marcasite-type RuAs2 (space group Pnnm), +1.5% uniaxial strain along [010] / HSE06@PBE (remark: doubtful: the k-points may have missed a band edge, or a crossing of bands) / calculated Eg 1.0 eV [lab value: unstrained RuAs2 (Pnnm): band gap 0.69 eV (powder, temperature-dependent resistivity)]